{"formula": "Na3SbS4 (sodium thioantimonate)", "sg": "No. 121", "xc": "PBE", "volume [Å³/atom]": 29.5, "experimental value": "Na3SbS4 (P-421c): volume = 23.39 Å³/atom (diffraction)"}
{"formula": "ThNi9Si4", "sg": "I4/mcm", "xc": "r2SCAN", "volume [Å³/atom]": 12.2}
{"formula": "Rb2Hg2PdCl8", "sg": "No. 12", "xc": "HSEsol", "volume [Å³/atom]": 27.8, "experimental value": "volume = 27.85 Å³/atom (diffraction)"}
{"formula": "CsLi3(N3)4", "sg": "C2", "xc": "r2SCAN", "volume [Å³/atom]": 15.4}
{"formula": "Mg2Mo3O8", "sg": "No. 156", "xc": "r2SCAN", "volume [Å³/atom]": 11.1, "experimental value": "Mg2Mo3O8 (P63mc): volume = 10.93 Å³/atom (293 K, diffraction)"}
{"formula": "Cs2TaNbO6", "sg": "No. 12", "xc": "r2SCAN", "volume [Å³/atom]": 17.8}
{"formula": "CmBO3", "sg": "No. 33", "xc": "r²SCAN+rVV10", "volume [Å³/atom]": 11.3}
{"formula": "LaPt3S4", "sg": "Pm-3n", "xc": "r2SCAN", "volume [Å³/atom]": 19.1}
{"formula": "Rb2AgI3", "sg": "No. 62", "xc": "HSEsol", "volume [Å³/atom]": 40.9, "experimental value": "volume = 41.90 Å³/atom (diffraction)"}
{"formula": "AlSbO3", "sg": "R-3", "xc": "r²SCAN+D4", "volume [Å³/atom]": 14.0}
{"formula": "MnNiGe", "sg": "P-62m", "xc": "r2SCAN", "volume [Å³/atom]": 13.2}
{"formula": "HfTa2N2", "sg": "No. 166", "xc": "r2SCAN", "volume [Å³/atom]": 12.7}
{"formula": "W4Al", "sg": "No. 87", "case": "NM calculation", "xc": "PBE", "volume [Å³/atom]": 15.9}
{"formula": "KCo2Sn2", "sg": "No. 139", "case": "NM calculation", "xc": "r2SCAN", "volume [Å³/atom]": 22.8}
{"formula": "Hf2OsAl", "sg": "No. 225", "xc": "r2SCAN", "volume [Å³/atom]": 17.8}
{"formula": "RbAlO2 (rubidium aluminate)", "sg": "No. 122", "xc": "r2SCAN", "volume [Å³/atom]": 15.5, "experimental value": "RbAlO2 (Fd-3m): volume = 15.47 Å³/atom (diffraction)"}
{"formula": "Cu4O4F", "sg": "No. 15", "xc": "r2SCAN", "volume [Å³/atom]": 11.2}
{"formula": "BaAgSeF", "sg": "No. 129", "xc": "HSE06", "volume [Å³/atom]": 22.6}
{"formula": "KCuCoS2", "sg": "Cccm", "xc": "PBE", "volume [Å³/atom]": 19.3}
{"formula": "BaAuBO3", "sg": "No. 15", "xc": "r2SCAN", "volume [Å³/atom]": 16.5}
{"formula": "Ba2AcTaO6", "sg": "No. 12", "xc": "r2SCAN", "volume [Å³/atom]": 16.8}
{"formula": "SnIrSe", "sg": "No. 14", "xc": "PBE", "volume [Å³/atom]": 20.8}
{"formula": "Ba2Au3P2I", "sg": "No. 166", "xc": "PBE", "volume [Å³/atom]": 28.8}
{"formula": "BaSrSnS4", "sg": "No. 11", "xc": "r²SCAN+rVV10", "volume [Å³/atom]": 28.1}
{"formula": "NaH2BCO5", "sg": "No. 2", "xc": "r²SCAN+rVV10", "volume [Å³/atom]": 9.0}
{"formula": "K2AgCuF6", "sg": "No. 14", "xc": "r2SCAN", "volume [Å³/atom]": 14.5}
{"formula": "LaNiRuP2", "sg": "No. 119", "xc": "r2SCAN", "volume [Å³/atom]": 17.1}
{"formula": "KNiTaS3", "sg": "Cmcm", "xc": "PBE", "volume [Å³/atom]": 20.1}
{"formula": "Ca3N2 (calcium nitride)", "sg": "No. 139", "xc": "r2SCAN", "volume [Å³/atom]": 18.9}
{"formula": "Eu2Pb", "sg": "No. 62", "xc": "r2SCAN", "volume [Å³/atom]": 34.1, "experimental value": "volume = 35.52 Å³/atom (diffraction)"}
{"formula": "Fe2ZnGa5", "sg": "Pnnm", "xc": "r2SCAN", "volume [Å³/atom]": 15.7}
{"formula": "Ar2K3F3", "sg": "No. 139", "xc": "r²SCAN+rVV10", "volume [Å³/atom]": 24.6}